DFT results

| compound | symmetry | system | theory | remark | result | measured |
|---|---|---|---|---|---|---|
| TaZr$_{3}$N$_{2}$ | P4/nmm, #129 | - | DFT (r2SCAN) | - | mass per unit volume 8.76 g cm⁻³; formation energy ΔE$_{cp}$ relative to the most competing phases 53 meV atom⁻¹; atomization energy per atom 7.06 eV atom⁻¹; density of states at the Fermi energy 0.36 per eV per atom | - |
| Ca2InSbN4 | Pmn21 | - | DFT (r2SCAN) | - | ε$_{∞}$ (r2SCAN) 5.64 | - |
| Y$_{2}$B$_{3}$C$_{2}$ | Cmmm, #65 | - | optB86b-vdW | - | formation energy -0.59 eV atom⁻¹ | - |
| Pd$_{2}$Si (palladium silicide) | I4/mmm, #139 | - | DFT (r2SCAN) | - | magnetic moment 0.00 μ_B/atom | - |
| Y$_{3}$LiTe$_{4}$ | R$\bar{3}$m, #166 | - | r2SCAN+rVV10, for the best-conducting or the mean polarisation | - | E$_{pl}$ of the lowest plasmon mode (best-conducting or average polarization) 1.55 eV | - |
| Sc2SiAs | Cmcm | - | DFT (r2SCAN) | - | bulk elastic modulus 95 GPa | - |
| Hf$_{3}$GeN | Cmcm, #63 | - | phonons alone in r2SCAN, at 300 K | - | electronic mean free path ℓ at T = 300 K calculated with r²SCAN 5.6 nm | - |
| perite (BiPbO$_{2}$Cl) | - | - | r2SCAN+rVV10 | - | atomic volume 19.3 Å³/atom | volume = 19.49 Å³/atom (diffraction) |
| InScTe$_{3}$ | R3m, #160 | - | hybrid DFT (HSE06) | - | theoretical minimum direct energy gap 1.31 eV; theoretical band gap in the presence of spin-orbit coupling 0.92 eV | - |
| Dy$_{2}$O$_{3}$ (dysprosium oxide) | P$\bar{3}$m1, #164 | (0001) slab | r2SCAN+rVV10 | - | surface energy 1.21 J/m^2 | - |
| 1T-PtSe2 | P-3m1 | - | r2SCAN+rVV10 | - | magnetic moment 0.00 μ_B/atom | - |
| AlSc$_{3}$B$_{4}$ | Pmmm, #47 | - | DFT (r2SCAN) | - | theoretical band gap 0.00 eV | - |
| terbium aluminum germanide (TbAl2Ge2) | No. 164 | - | r2SCAN+rVV10, for the best-conducting or the mean polarisation | above a zero of ε1 at 1.39 eV that is too damped to count | E$_{pl}$ of the lowest plasmon mode (best-conducting or average polarization) 15.51 eV | - |
| tungstenite (tungsten disulfide) | P6$_{3}$/mmc, #194 | - | HSE06 with spin-orbit coupling where it matters, at 300 K | - | density of states effective mass for electrons m$_{de}$ with the HSE06 hybrid functional 1.82 m_e | - |
| Ti$_{4}$MgO$_{8}$ | F$\bar{4}$3m, #216 | wavelength: 633, thickness: 10 | PBEsol, for the best-conducting or the mean polarisation | - | interband onset energy (interband ε₂ = 1, best-conducting or average polarisation) 0.48 eV | - |
| κ-AlCo$_{3}$C | Pm$\bar{3}$m, #221 | - | DFT (r2SCAN) | - | bulk elastic modulus 224 GPa | - |
| Co4ZnGa11 | P2/m | temperature: 300 | Boltzmann equation in PET-MAD, on a structure that the potential relaxed and DFT didn't | without scattering by electrons; metallic, and in good metals electrons carry most of the heat; the lattice part leaves out scattering by electrons, so may be too high | average κ$_{L}$ at 300 K (MLIP, BTE) 3.38 W/mK; lattice thermal conductivity along the most conductive direction at 300 K from the Boltzmann transport equation with a machine-learned potential 3.78 W/mK; lowest directional lattice thermal conductivity at 300 K from the Boltzmann transport equation with a machine-learning interatomic potential 2.78 W/mK; max/min LTC anisotropy at 300 K (MLIP-BTE) 1.36; average lattice thermal conductivity without isotope scattering at 300 K from the Boltzmann transport equation with a machine-learned interatomic potential 3.40 W/mK; κ$_{L}$ along a at 300 K (MLIP, BTE) 3.76 W/mK | - |
| Ca$_{2}$SrO$_{3}$ | P$\bar{3}$m1, #164 | temperature: 300, grain: 20, mass of: Sr, mass: 40.1 | Boltzmann equation in r2SCAN, with Sr's mass set to 40.1 | - | share of κ$_{lat}$ due to interband phonon tunnelling at 300 K (r2SCAN, Boltzmann equation, mass substitution on one element) 2.45 %; four-phonon contribution to the total scattering rate of heat-carrying phonons at 300 K with one element's mass modified (BTE, r2SCAN) 10.6 %; κ-weighted median phonon MFP at 300 K with mass substitution on one element (Boltzmann transport, r2SCAN meta-GGA) 21.2 nm; κ$_{L}$ along a at 300 K (BTE, r2SCAN, one element's mass modified) 14.03 W/mK; phonon thermal conductivity along the b axis at T = 300 K from r²SCAN Boltzmann transport calculations with the mass of one atomic species modified 14.03 W/mK; lattice thermal conductivity along the c axis at 300 K (BTE, r2SCAN, one element's mass modified) 16.49 W/mK | - |
| Ni$_{7}$Mn$_{3}$Ge$_{2}$ | I4/mmm, #139 | - | DFT (r2SCAN) | - | magnetic moment 1.23 μ_B/atom | - |
| CuGePS | R3m, #160 | - | hybrid DFT (HSE06) | - | atomic volume 18.9 Å³/atom | - |
| Zr2O | P312 | - | DFT (r2SCAN) | - | formation energy -1.96 eV atom⁻¹ | - |
| MoBaTeO$_{5}$F$_{2}$ | P2$_{1}$/c, #14 | - | hybrid DFT (HSE06) | - | theoretical minimum direct energy gap 3.90 eV | - |
| Ti$_{3}$GeO$_{8}$ | Amm2, #38 | - | DFT (r2SCAN) | - | magnetic moment 0.00 μ_B/atom | - |
| Sb$_{4}$Te$_{3}$S$_{3}$ | R3m, #160 | - | r2SCAN+D4 | - | bulk elastic modulus 30 GPa | - |
| Ca3Sn5 | Cmcm | (110) surface | DFT (r2SCAN) | - | work function φ 3.55 eV | - |
| W$_{2}$La$_{2}$O$_{9}$ | P2$_{1}$/c, #14 | - | DFT (r2SCAN) | - | high-frequency dielectric constant ε$_{∞}$ 4.70; frequency of the lowest Γ-point optical mode 53 cm-1; frequency of the highest optical mode at the Γ point (LO–TO splitting included) 889 cm-1; Δn(0) 2.34; lowest polar phonon frequency 70 cm-1 | - |
| Sr2Zn2As3 | C2/m | - | DFT (r2SCAN) | - | atomic volume 24.0 Å³/atom | volume = 23.86 Å³/atom (173 K, diffraction) |
| Hf$_{5}$SrBa$_{4}$O$_{15}$ | R$\bar{3}$m, #166 | - | G0W0 from r2SCAN, with spin-orbit coupling where it matters, at 300 K | - | valence-band density of states mass from G₀W₀ 5.14 m_e | - |
| InGeSe$_{3}$ | P$\bar{3}$1m, #162 | - | r2SCAN+rVV10 | - | r2SCAN-BTE phonon thermal conductivity at 300 K, maximised over all directions 4.53 W/mK | - |
| LiSnCl$_{3}$ (lithium tin trichloride) | R3c, #161 | - | hybrid DFT (HSE06) | - | theoretical band gap 4.71 eV | - |
| InBa$_{2}$O$_{4}$ | I4/mmm, #139 | - | r2SCAN+rVV10, from the optical spectrum | - | plasma frequency of the Drude term 1.59 eV | - |
| GeTeS | P2$_{1}$/c, #14 | - | r2SCAN+D4 | - | κ$_{lat}$ along the highest-conductivity axis (T = 300 K, r2SCAN+rVV10) 3.0 W/mK | - |